DFT results

compound & space group & system & expt. & method & remark & result \\
\hline
LiCuSe & P4/nmm & element: Cu & - & r²SCAN, harmonic & - & one-dimensional root-mean-square displacement of copper at 298 K from r2SCAN 0.142 Å \\
orthorhombic ReAlSi & Imm2 & - & - & r²SCAN & - & E$_f$ -0.49 eV per atom \\
rhombohedral Tl$_3$TmU$_3$O$_{12}$ & R$\bar{3}$m & temperature: 300 & - & r²SCAN & - & highest principal lattice thermal conductivity (LTC) at 300 K from an r2SCAN phonon BTE calculation 3.28 W/(m·K); isotropic average of the lattice thermal conductivity tensor at 300 K without isotopic disorder (phonon Boltzmann equation, r2SCAN meta-GGA) 3.15 W/(m·K); Γ$_{4ph}$/Γ$_{total}$ of heat-carrying phonons at 300 K (r2SCAN, BTE) 12 %; phonon mean free path at which the normalized cumulative κ$_L$ reaches 0.5 (BTE with r2SCAN, T = 300 K) 8.1 nm \\
tetragonal BaAuSF & P4$_2$/ncm & - & - & r²SCAN+rVV10 & - & total magnetic moment per atom 0.00 μ_B/atom \\
Sr4Pb4TeBr14 & Imm2 & - & - & HSE06+D3 & - & E$_f$ -1.66 eV per atom \\
monoclinic ordered Cd$_{0.75}$Zn$_{0.25}$Te & C2 & - & - & r²SCAN+rVV10 & - & calculated band-gap energy 1.30 eV \\
monoclinic sodium hydrosulfide (NaSH) & P2$_1$/m & - & - & HSE06 & - & calculated band-gap energy 4.52 eV \\
orthorhombic ordered Sn$_{0.5}$Ge$_{0.5}$S & Pmc2$_1$ & - & - & HSE06 & - & calculated direct band gap 1.90 eV; density ρ 4.55 g/cc; formation energy with respect to competing phases 45 meV per atom \\
Pb2(BO3)(NO3) & P3 & - & - & r²SCAN+rVV10 & - & atomic volume 15.0 Å³ per atom \\
cubic rubidium telluride & - & - & - & r²SCAN+rVV10 & - & max. Brillouin FOM (n⁷p²/ρv) 44.2 10⁻⁹ m² s/kg; pressure coefficient of the mean refractive index 13.66 10⁻³ per GPa; largest stress-optical coefficient 10.8 per TPa; maximum acousto-optic figure of merit M$_2$ for longitudinal waves 3.93 10⁻¹⁵ s³/kg \\
Cu2As3P & P-1 & - & - & r²SCAN & without LO-TO splitting & top zone-centre optical mode 448 cm-1 \\
ScCoP & Pnma & - & - & GGA-PBEsol & - & total magnetic moment per atom 0.00 μ_B/atom \\
cubic Bi$_2$Si$_3$O$_6$(BO$_3$)$_2$ & I2$_1$3 & - & - & r²SCAN & - & ε$_s$ 8.8 \\
orthorhombic CsCdIn$_2$ & Cmcm & - & - & r²SCAN+rVV10 & - & integrated solar absorptance A$_{sol}$ of an optically flat surface 46 %; LSPR quality factor −ε′/ε″ (λ = 633 nm) 0.00; R(633 nm) 52 %; visible light transmittance of a film 10 nm thick 48 %; absolute reflectance anisotropy between polarizations at 633 nm 54 points \\
orthorhombic CaPdCd$_2$ & Cmcm & - & - & GGA-PBEsol & - & square-wire resistivity ρ (w = 8 nm, T = 300 K) 18.7 micro-ohm cm \\
cubic Th$_2$SnTe & Fm$\bar{3}$m & - & - & r²SCAN+rVV10 & - & atomic volume 28.9 Å³ per atom \\
tetragonal K$_2$LiNbO$_4$ & I$\bar{4}$ & - & - & r²SCAN, static, by perturbation theory & - & powder-averaged static SHG coefficient 2.04 pm/V; maximum static SHG coefficient for parallel polarizations 2.78 pm/V \\
rhombohedral cadmium phosphorus triselenide (Cd$_2$P$_2$Se$_6$) & R$\bar{3}$ & - & - & derived from a calculation of effective masses (r²SCAN on HSE06+D3's structure, without spin-orbit coupling) & - & avg. in-plane m$_h$* from r2SCAN 0.71 m_0 \\
orthorhombic potassium metatitanate (K$_2$TiO$_3$) & Cmcm & - & - & at 0 K, the Pockels tensor & - & largest clamped electro-optic coefficient 0.00 pm/V; largest clamped electro-optic figure of merit n³r/ε with ε along the field 0.00 pm/V; clamped n³r along the optimal direction 0.0 pm/V \\
tetragonal BaIrIn$_5$ & P4/mmm & - & - & r²SCAN & - & density ρ 8.27 g/cc; formation energy with respect to competing phases 93 meV per atom; atomization energy per atom 3.39 eV per atom; total density of states (TDOS) at E$_F$ 0.32 per eV per atom \\
Cs2ZnOs(CN)6 & Fm-3m & - & - & r²SCAN+rVV10 & - & E$_f$ -0.27 eV per atom \\
cubic Hg$_3$SnF$_6$ & Pa$\bar{3}$ & - & - & HSE06 & - & calculated direct band gap 2.99 eV \\
cubic SrPdH$_3$ & Pm$\bar{3}$m & - & - & r²SCAN, for the best-conducting or the mean polarisation & - & lowest plasmon energy (best-conducting or mean polarization) 2.21 eV \\
monoclinic ordered Hf$_{0.5}$Ti$_{0.5}$O$_2$ & P2/c & - & HfTiO4 (orthorhombic alpha-PbO2 type, disordered, Pbcn): formation enthalpy = -2034 kJ/mol (powder, 298 K, oxide-melt solution calorimetry with tabulated oxide enthalpies) & r²SCAN & - & E$_f$ -3.54 eV per atom \\
rhombohedral sodium niobate & R3c & - & - & r²SCAN+rVV10 & - & maximum phonon frequency ω$_{max}$ at the Gamma point (no NAC) 921 cm-1; wavenumber of the most intense Raman band in the 120–400 cm⁻¹ region 263 cm-1; differential Raman cross-section per unit volume of the most intense peak between 120 and 400 cm⁻¹ 1377.3 10⁻⁹ per cm and steradian; Raman efficiency summed over all non-longitudinal modes between 120 and 400 cm⁻¹ 4841.6 10⁻⁹ per cm and steradian; integrated intensity of the strongest Raman peak between 120 and 400 cm⁻¹ relative to the whole spectrum 17 % \\
GaNbOCl5 & P-1 & - & - & r²SCAN+D4 & - & density ρ 2.70 g/cc \\
rhombohedral SmCuO$_2$ & R$\bar{3}$m & - & volume = 16.51 Å³/atom (diffraction) & r²SCAN+rVV10 & - & atomic volume 16.4 Å³ per atom \\
RbICl4 & C2/c & - & - & r²SCAN+rVV10 & - & average effective mass of the heavier carrier 3.45 m_0; ratio of the larger to the smaller of the average electron and hole effective masses 1.34 \\
monoclinic OsSb$_2$Te & P2$_1$/c & - & - & r²SCAN+rVV10 & - & atomic volume 25.4 Å³ per atom \\
trigonal Li$_2$Pt$_3$Be & P$\bar{3}$m1 & - & - & r²SCAN & - & intrinsic resistivity at 300 K 6.5 micro-ohm cm \\
rhombohedral Ba(BH$_4$)Br & R3m & - & - & r²SCAN & - & ε$_{inf}$ 3.05 \\
tetragonal HfGeS & P4/nmm & - & - & r²SCAN & - & electrical resistivity due to phonon scattering at 300 K along the least resistive direction 14.84 micro-ohm cm; electrical resistivity anisotropy ratio (max/min) 10.77; phonon-limited resistivity at 77 K from the Ziman formula (r2SCAN) 2.83 micro-ohm cm; temperature coefficient of the phonon-limited resistivity at 300 K in r2SCAN 0.37 % per K; r2SCAN Drude scattering time τ at 300 K 24.0 fs; r2SCAN plasma frequency 3.10 eV \\